{"compound": "Na2InGaS4", "space_group": "I-4", "method": "r2SCAN+rVV10", "theoretical VBM–CBM gap [eV]": 2.79}
{"compound": "SnK2As2", "space_group": "Ibam, No. 72", "method": "DD-r2SCANH with spin-orbit coupling", "theoretical VBM–CBM gap [eV]": 2.17}
{"compound": "ZnSrSi2O6", "space_group": "C2/c, No. 15", "method": "an optimally tuned hybrid with spin-orbit coupling", "theoretical VBM–CBM gap [eV]": 7.77}
{"compound": "IrRhBaP2", "space_group": "P3121, No. 152", "method": "DFT-r2SCAN", "theoretical VBM–CBM gap [eV]": 0.10}
{"compound": "β-ZrI2", "observed": "band gap = 0.1 eV (β (WTe2 type), approximate, electrical)", "method": "r2SCAN+rVV10", "theoretical VBM–CBM gap [eV]": 0.30}
{"compound": "LiCl", "space_group": "Pnma, No. 62", "observed": "LiCl (NaCl structure, Fm-3m): band gap = 9.4 eV", "method": "DFT-r2SCAN", "theoretical VBM–CBM gap [eV]": 6.51}
{"compound": "high-temperature monoclinic BiPO4", "observed": "optical gap = 4.2 eV (from a Tauc plot for an indirect gap, at an unstated temperature, by diffuse reflectance, on a powder)", "method": "DFT-HSE06", "theoretical VBM–CBM gap [eV]": 5.25}
{"compound": "ScYS3", "space_group": "Cmcm, No. 63", "method": "DFT-PBEsol", "theoretical VBM–CBM gap [eV]": 0.28}
{"compound": "Cd2B2O5", "space_group": "P-1", "method": "DFT-HSE06", "theoretical VBM–CBM gap [eV]": 4.41}
{"compound": "Al2SrTe4", "space_group": "I422, No. 97", "method": "r2SCAN+rVV10", "theoretical VBM–CBM gap [eV]": 1.85}
{"compound": "BiSr2Cs2As", "space_group": "P4mm, No. 99", "method": "DFT-HSE06", "theoretical VBM–CBM gap [eV]": 1.53}
{"compound": "AgScS2", "space_group": "R-3m", "method": "DFT-HSE06", "theoretical VBM–CBM gap [eV]": 2.45}
{"compound": "HgCaOBr2", "space_group": "P21/m, No. 11", "method": "DFT-r2SCAN", "theoretical VBM–CBM gap [eV]": 3.07}
{"compound": "SnCl3", "space_group": "C2, No. 5", "method": "DFT-HSE06", "theoretical VBM–CBM gap [eV]": 2.82}
{"compound": "KGeI3", "space_group": "Cc, No. 9", "method": "DFT-HSE06", "theoretical VBM–CBM gap [eV]": 2.53}
{"compound": "Hg3PtBa4", "space_group": "Im-3m, No. 229", "method": "r2SCAN+rVV10", "theoretical VBM–CBM gap [eV]": 0.00}
{"compound": "wurtzite-derived Zn2SbN3", "space_group": "Cmc21", "observed": "Zn2SbN3 (alloy, P63mc): band gap = 1.55 eV (film, 4.25 K, near-band-edge photoluminescence)", "method": "DFT-HSE06", "theoretical VBM–CBM gap [eV]": 1.61}
{"compound": "ordered MgSe0.5S0.5", "space_group": "P-4m2, No. 115", "method": "DFT-HSE06", "theoretical VBM–CBM gap [eV]": 3.83}
{"compound": "AlGeSe", "space_group": "R-3m, No. 166", "method": "DFT-r2SCAN", "theoretical VBM–CBM gap [eV]": 1.19}
{"compound": "WBi2O6", "space_group": "Pca21, No. 29", "method": "DFT-r2SCAN", "theoretical VBM–CBM gap [eV]": 2.56}
{"compound": "Ruddlesden-Popper Ba2PbO4", "space_group": "I4/mmm", "observed": "optical gap = 1.45 eV (from a Tauc plot, at an unstated temperature, by diffuse reflectance, on a powder)", "method": "DD-RSH-CAM with spin-orbit coupling", "theoretical VBM–CBM gap [eV]": 3.34}
{"compound": "Bi2BaLi2", "space_group": "I4/mmm, No. 139", "method": "DFT-PBE", "theoretical VBM–CBM gap [eV]": 0.00}
{"compound": "NO2ClF2", "space_group": "P1, No. 1", "method": "DFT-HSE06", "theoretical VBM–CBM gap [eV]": 4.22}
{"compound": "CdBa2Cl6", "space_group": "P-62m, No. 189", "method": "DFT-HSE06", "theoretical VBM–CBM gap [eV]": 4.36}